| formula | space group | case | functional | remark | result | expt. |
|---|---|---|---|---|---|---|
| rhombohedral Ti4NbN5 | R-3m | +1.5% axial strain in the [11-20] direction | PET-MAD-S 1.6 (machine-learned potential) | - | strain energy per atom 1.953 meV/atom; longitudinal stress in uniaxial tension (+) or compression (−) 4.361 GPa | - |
| tetragonal ordered Ba0.5Ca0.5HfO3 | P4/mmm | - | r2SCAN | - | atomic volume 14.1 Å³ per atom | - |
| Cd2SeTe | R3m | - | HSE06@PBE | - | computed Eg 0.80 eV | - |
| tetragonal KAgTe | P4/nmm | - | PBE | - | formation enthalpy -0.63 eV atom⁻¹ | - |
| InGaAlP3 | Cm | -4.5% uniaxial strain along [010] | SevenNet-0 (machine-learned potential) | - | strain energy per atom 12.06 meV/atom; longitudinal stress in uniaxial tension (+) or compression (−) -3.753 GPa | - |
| trigonal Co2RuSi6 | P-3m1 | - | PET-OMat-S (machine-learned potential) | - | atomic volume 13.6 Å³ per atom | - |
| monoclinic ordered Sn0.5Ge0.5Te | Cm | (001) in-plane biaxial strain of +2.25% | PBEsol | - | unit-cell parameter a 7.669 angstrom; b 4.389 angstrom; lattice constant c 7.369 angstrom; density 6.371 g/cm³; average nearest-neighbor distance ⟨dNN⟩ 2.893 angstrom; minimum first-shell coordination distance d_min of Te 2.830 angstrom | - |
| ordered In0.5Ga0.5Se | - | 2D sheet | HSE06@PBE | doubtful | electron affinity 4.06 eV | - |
| monoclinic GeC3O8 | C2 | - | SevenNet-l3i5+D3(BJ) (machine-learned potential) | - | atomic volume 9.2 Å³ per atom | - |
| monoclinic ordered W0.75Mo0.25S0.75Se1.25 | Cm | (100) in-plane biaxial strain of +0.8% | GFN1-xTB (tight binding) | - | atomic volume 18.5 Å³ per atom | - |
| hexagonal AlB5N6 | P-62m | - | rVV10 | - | computed Eg (direct) 3.771 eV | - |
| cubic Ba2BiTaSe6 | Fm-3m | - | PBE | - | atomic volume 31.0 Å³ per atom | - |
| cubic NaSn3 | Pm-3m | -1.2% axial strain in the [001] direction | PW91 | doubtful | Fermi velocity averaged over the Fermi surface 7.051 10⁵ m/s | - |
| orthorhombic TiSiO4 | Cmmm | (001) plane strained biaxially by +1%, remaining dimensions unchanged | PET-OMat-S (machine-learned potential) | - | strain energy per atom 2.818 meV/atom; mean biaxial stress (tension positive) 4.721 GPa | - |
| cubic Fe3C4 | Fd-3m | - | PBEsol | - | formation enthalpy 1.14 eV atom⁻¹ | - |
| trigonal ordered AlP0.25As0.375Sb0.375 | P3m1 | +2.4% axial strain in the [0001] direction | PBE | doubtful: the gap is so narrow that the bands may be inverted | conduction-band effective mass 0.20 m_e | - |
| SrPbTi2O6 | Fm-3m | - | HSE06 | - | computed Eg (direct) 3.249 eV | - |
| Al3PAsSb | P3m1 | - | WC | doubtful | conduction-band effective mass 0.34 m_e | - |
| Fe2Co4InAl | R-3m | - | LDA | - | largest local magnetic moment (spin contribution) 2.700 Bohr magnetons | - |
| cubic Mg3GaP | Pm-3m | - | PET-MAD-S 1.6 (machine-learned potential) | - | minimum optical phonon frequency ω_min at the Γ point (imaginary modes negative) -95.98 1/cm | - |
| rhombohedral AgTaO3 | R-3c | +1.5% axial strain in the [0001] direction | LDA | - | atomic volume 11.6 Å³ per atom | unstrained AgTaO3 (R3c): volume = 12.10 Å³/atom (diffraction) |
| Hg5STe4 | I4/mmm | at 1.5 GPa | PBE | - | atomic volume 27.1 Å³ per atom | - |
| monoclinic IrCoSi | Pm | - | PBEsol | - | formation enthalpy -0.52 eV atom⁻¹ | - |
| Li8O3S | P-42m | - | MACE-MPA-0 (machine-learned potential) | - | atomic volume 14.8 Å³ per atom | - |